Computed values

In2TeSe (R3m) by PET-OMat-S+D3(BJ) (machine-learned potential) => volume 32 Å³ per atom
cadmium iodide, 2D form by PBE => theoretical band gap 2.5 eV
HfTiWSi6 (hafnium titanium tungsten silicide) (No. 3) by LAK => volume 15 Å³ per atom
cubic perovskite barium titanate by PET-OMat-S (machine-learned potential) => longitudinal speed of sound in a polycrystal 7.123 km/s, transverse speed of sound in a polycrystal 4.203 km/s, elastic Debye temperature 587.8 K; vs experiment: BaTiO3 (P4mm): longitudinal speed of sound 5.47 km/s (ceramic, poled, along poling axis), transverse speed of sound 3.03 km/s (293 K, sample density 5.5 g/cm3)
Ru-Ir-Co compound Ru2Ir5Co5 (No. 156), (0001) plane strained biaxially by -0.75% by PBEsol => density of states within about 0.4 eV of the Fermi level 1.173 states/eV per atom, spin polarisation near the Fermi level -0.82 %, largest spin moment on one atom 1.598 μB, energy relative to the unstrained cell 2.992 meV/atom, mean in-plane stress, positive in tension -5.109 GPa
ordered Sc0.6Ga0.2Al0.2N (No. 107) by WC => theoretical smallest direct gap 0.270 eV
La2AuAgAl6 (P4mm), +1% uniaxial strain along [010] by PBEsol => mean transverse strain -0.255 %
ordered Sc0.5In0.5N (No. 123), uniaxial strain ∥ [001]: +1.5%, transverse dimensions constant by PBEsol => hole mass (harmonic mean over directions) 0.504 m_e, energy relative to the unstrained cell 2.237 meV/atom, uniaxial stress, positive in tension 4.248 GPa
ordered Ga0.5Al0.5As (No. 115), using the GaAlP2 cell parameters by PBE => mean distance to the nearest neighbour 2.382 Å, mean distance from the As site to its 4 nearest neighbours 2.384 Å
ordered In0.5Al0.5Sb (No. 156), (0001) plane strained biaxially by +2.4% by PBE => lowest optical phonon at the zone centre (negative if imaginary) 36.02 cm⁻¹
ordered AlP0.25As0.5Sb0.25 (No. 6), biaxially strained by -2.25% in the (010) plane, cell otherwise fixed by GFN1-xTB (tight binding) => energy relative to the unstrained cell 11.56 meV/atom, mean in-plane stress, positive in tension -3.633 GPa
gallium(II) sulfide, 2D form, in-plane strain: +2.4%, biaxial by PBE => mean distance to the nearest neighbour 2.397 Å, height between the outermost atoms 4.587 Å, shortest distance from S to its first shell of neighbours 2.397 Å, longest distance from S to its first shell of neighbours 2.397 Å
Ir-Co-Al compound IrCoAl2 (No. 123) by LDA => magnetic moment 0.0 μB per atom
TiGeSi (C2/c) by PBEsol => volume 15 Å³ per atom
SnGeBi4Se8 (C2/m) by GFN1-xTB (tight binding) => volume 24 Å³ per atom
CuMnO2 (copper manganese oxide) (No. 2), at p = 10 GPa by LAK => hole mass (harmonic mean over directions) 2.227 m_e, largest spin moment on one atom 3.625 μB; vs experiment: CuMnO2 (triclinic, magnetically ordered, P-1) at ambient pressure: ordered moment 3.05 μB (powder, for Mn, earlier neutron diffraction)